Simulation summary

When AlH3 (R-3c) at ambient pressure is measured, the optical gap is 3.72 eV (powder, UV-vis diffuse reflectance absorption edge). Within PBE, aluminum trihydride in R-3c, no. 167 (at 10 GPa) is found to have a computed smallest direct gap of 3.386 eV.

antifluorite disodium selenide in Fm-3m, no. 225 was studied in HSE06@PBE, where its computed smallest direct gap equals 2.932 eV.

In experiments on unstrained GaN (P63mc), the band gap is 3.39 eV (300 K). Within GW (G0W0 from PBEsol), alpha-gallium mononitride (-3% biaxial strain in the (0001) plane, other dimensions held) is found to have a computed smallest direct gap of 3.491 eV.

antifluorite dirubidium sulfide (at 6 GPa) was studied in LDA, where its computed smallest direct gap equals 2.869 eV.

Experimentally, unstrained BeTe (F-43m) has a smallest direct gap of 4.2 eV. beryllium telluride in F-43m, no. 216 (+2% uniaxial strain along [111], other dimensions held) was studied in HSE06, where its computed smallest direct gap equals 4.201 eV.

YScGaN3 in P3m1 (-2.25% biaxial strain in the (0001) plane, other dimensions held) was studied in rVV10, where its computed smallest direct gap equals 1.694 eV.

Experiment gives BaF2 (Fm-3m) at ambient pressure a smallest direct gap of 11.0 eV (far-UV reflectance). Within GW (G0W0 from PBEsol), fluorite-type barium difluoride (at 6 GPa) is found to have a computed smallest direct gap of 10.26 eV.

Within HSE06@PBE, cubic SrF2 in Fm-3m (-3.6% biaxial strain in the (001) plane) is found to have a computed smallest direct gap of 9.262 eV.